Simulation summary

1. Hf2ZrMoPb2 (Immm): GGA-PBEsol average volume per atom 21.7 Å^3/atom
2. ordered In0.8Ga0.2As (Cm): r²SCAN average volume per atom 27.4 Å^3/atom
3. SrCa2La (P4/mmm): GGA-PBE average volume per atom 41.7 Å^3/atom
4. InP (indium phosphide): GFN1-xTB (tight binding) average volume per atom 26.7 Å^3/atom; vs expt.: volume = 25.41 Å³/atom (diffraction)
5. ZrRuN2 (R-3m): GGA-PBE average volume per atom 10.7 Å^3/atom
6. NaBaPdH3 (P63/mmc): GGA-PBEsol average volume per atom 15.7 Å^3/atom
7. Ga4Sb2AsP (P-42m): LAK average volume per atom 26.3 Å^3/atom
8. Ti8CN3 (C222): GGA-PBE average volume per atom 13.0 Å^3/atom